First-principles data

## GeNb3Si2Ti3 (10-10) in P-62m, 5.9-Å-thick slab
r2SCAN+D3(BJ) results
vacuum work function: 4.0 eV

## discandium trisulfide, F substituting for S (F_S) (3-fold site) in a sheet, 1 out of 21
r2SCAN results
substitution energy: -2.0 eV

## FeHO2 in P1, Co substituting for Fe (Co_Fe) (site 2 of 2), 1 out of 16
EV93 results
M_tot per cell: 0.992 μ_B
max. atomic spin moment ms: 3.850 μ_B

## Hg3ZnS4 in Cm, (010) surface, 10.1 Å film
r2SCAN results
ionization potential (IP): 5.9 eV

## tantalum diboride (110) in I41/amd, 11.2-Å-thick slab
r2SCAN results
γ_surf: 1.8 J m⁻²

## strontium tin oxide in Imma, Ba substituting for Sr (Ba_Sr), doped with 25% barium
DD-RSH-CAM results
calculated maximum gap around the Fermi energy: 4.396 eV
calculated HOMO-LUMO gap: 4.396 eV
measured: undoped SrSnO3 (perovskite, Pnma): optical gap = 4.06 eV

## CoNi4Rh4 (100) in I4/mmm, 7.6-Å-thick slab
PBEsol results
remark: doubtful
DOS within ~0.2 eV of EF: 1.629 states/eV per atom
max. atomic spin moment ms: 1.840 μ_B

## Se6Sn2Ta in R-3
r2SCAN+D3(BJ) results
density ρ: 6.365 g/cm³
nearest-neighbor distance averaged over all atoms: 2.626 Å
lattice parameter a: 6.613 Å
lattice parameter c: 18.44 Å
mean Sn–neighbor distance (6 nearest neighbors): 2.738 Å

## strontium calcium orthosilicate in P21/m, Al substituting for Si (Al_Si), 1 out of 4
revTPSS results
calculated maximum gap around the Fermi energy: 4.162 eV
calculated HOMO-LUMO gap: 0.518 eV

## pentavanadium octasulfide in C2/m
optB88-vdW results
DOS within ~0.4 eV of EF: 0.676 states/eV per atom
electron spin polarization in an energy window around EF: 17.88 %
max. atomic spin moment ms: 1.448 μ_B
measured: ordered moment = 1.5 μB (for V, neutron diffraction)

## AlNi7 (100) in I4/mmm, 8.7-Å-thick slab
r2SCAN results
calculated band gap Eg: 0.0 eV

## AsTiZr in I4/mmm
SCAN+rVV10 results
mean atomic volume: 17 Å³/atom

## O6PbSc2Zr in Pmn21
vdW-DF-C09 results
calculated maximum gap around the Fermi energy: 2.983 eV
calculated HOMO-LUMO gap: 2.983 eV

## Ge3Si3Ti10 in Amm2, As substituting for Si (As_Si) (site 2 of 2), 1 out of 6
r2SCAN results
DOS within ~0.4 eV of EF: 0.672 states/eV per atom

## C3HfTi2 (110) in I4/mmm, 13.3-Å-thick slab
r2SCAN+SOC results
vacuum work function: 4.3 eV

## Fe6Ni5Pd (010) in Cmmm, 5.3-Å-thick slab
PBEsol results
γ_surf: 2.8 J m⁻²